crystal; symmetry; experimental value; theory; volume [Å³/atom]
Cd2PCl2; P21/c; volume 23.90 Å³/atom (diffraction); PBE; 25